G0W0+BSE run on magnesium metasilicate (space group P21/m, no. 11) finished: Eb (lowest direct exciton) = 0.985 eV, energy of the first bright exciton = 7.325 eV, refractive index at 589 nm including excitonic effects = 1.572 [experiment: MgSiO3 (phase not stated): refractive index 1.65 (at 589 nm)]
HSE run on Ba2ZrMnO6 (space group Fm-3m, no. 225) (remark: not the ground state) finished: lowest optical phonon frequency at Γ (imaginary shown as negative) = 129.6 cm-1
HSEsol run on Ru4NiRh3P4 (space group P-43m, no. 215) finished: average volume per atom = 13.2 A^3/atom
r²SCAN run on InAl3PSb3 (space group Pmm2, no. 25) finished: hole effective mass (harmonic mean over directions) = 0.196 m_0
r²SCAN run on β′-MoO3 (space group P21/c) finished: average volume per atom = 13.4 A^3/atom [experiment: volume 13.18 Å³/atom (diffraction)]
GGA-PBEsol run on Fe7NiN2 (space group I4/mmm, no. 139) finished: net magnetization = 1.61 μ_B/atom
HSE run on LuRu2B2 (space group I4/mmm, no. 139) finished: average volume per atom = 14.3 A^3/atom
MACE-MPA-0 (machine-learned potential) run on InAuNiSn (space group P3m1) finished: lowest optical phonon frequency at Γ (imaginary shown as negative) = 82.58 cm-1
SevenNet-0 (machine-learned potential) run on ScAuF4 (space group P4/mmm, no. 123) (remark: without LO-TO splitting) finished: highest phonon wavenumber at q = 0 (without LO–TO splitting) = 487 cm-1
PET-OMat-S (machine-learned potential) run on HfV2Al3In (space group Fmm2, no. 42) finished: average volume per atom = 16.8 A^3/atom
DFT-LDA run on α-GeSe (space group Pnma), +1% uniaxial strain along [010] finished: strain energy = 0.419 meV/atom, uniaxial stress σ (positive in tension) = 0.619 GPa
HISS+SOC run on RbHgScF6 (space group P312, no. 149) finished: lowest optical phonon frequency at Γ (imaginary shown as negative) = 52.42 cm-1
r²SCAN run on orthorhombic cadmium stannate, under uniaxial strain of +2.25% in the [001] direction finished: maximum distance from O to its first-shell neighbors = 2.442 Å, average transverse strain = -0.691 %
r²SCAN run on CoNi3Cu2In2 (space group Fmmm, no. 69) (remark: doubtful: the cell and its end members may not have kept one structure) finished: energy relative to the composition-weighted average of Ni2CuIn and Co2CuIn in their P4/mmm forms = 18.32 meV/atom
PET-OMat-S (machine-learned potential) run on Ag2B2Te3Se (space group C2, no. 5) finished: Voigt–Reuss–Hill shear modulus = 23.27 GPa, VRH-averaged elastic modulus E = 61.31 GPa, maximum zone-centre phonon frequency ω_max of the modelled cell = 526.5 cm-1, νH = 0.317, aggregate compressional wave velocity VP = 3.735 km s⁻¹, polycrystalline transverse sound velocity = 1.932 km s⁻¹
HSE12 run on IrNi (space group Pm-3m, no. 221) (remark: doubtful: a missing or small moment may come from starting with too little spin, or none; without LO-TO splitting) finished: highest phonon wavenumber at q = 0 (without LO–TO splitting) = 267 cm-1